Simulation summary

r2SCAN+rVV10 predicts that Cu2TiO3(SeO3) (space group P-1, No. 2) has an average volume per atom of 11.7 Å3/atom.
r2SCAN meta-GGA predicts that LiTaNb2N4 (space group Pnnm, No. 58) has an average volume per atom of 10.1 Å3/atom.
r2SCAN meta-GGA predicts that La2WN4 (space group Aea2, No. 41) (without spin polarization) has an average volume per atom of 14.6 Å3/atom.
HSE06 hybrid DFT predicts that CaRhF6 (space group R-3, No. 148) has an average volume per atom of 16.3 Å3/atom.
r2SCAN meta-GGA predicts that La3MoAs5 (space group P63/m, No. 176) has an average volume per atom of 23.5 Å3/atom.
r2SCAN+rVV10 gives FeHfNS2 (space group P-3m1, No. 164) an average volume per atom of 16.1 Å3/atom.
r2SCAN+U gives GaVO3 (space group R3c, No. 161) an average volume per atom of 10.0 Å3/atom.
r2SCAN meta-GGA gives corundum-type thulium(III) sulfide an average volume per atom of 24.1 Å3/atom. Experimentally, it has a volume of 24.11 Å³/atom (diffraction).
r2SCAN meta-GGA gives Zn3Mo2N4 (space group P-3m1, No. 164) an average volume per atom of 11.0 Å3/atom.
r2SCAN meta-GGA predicts that ZrTa2C2 (space group P3m1, No. 156) (without spin polarization) has an average volume per atom of 13.6 Å3/atom.
r2SCAN meta-GGA predicts that SrCr3Ga5 (space group P4/nmm, No. 129) has an average volume per atom of 17.7 Å3/atom.
r2SCAN meta-GGA gives LiMn2Pd3 (space group P2/m, No. 10) an average volume per atom of 14.4 Å3/atom.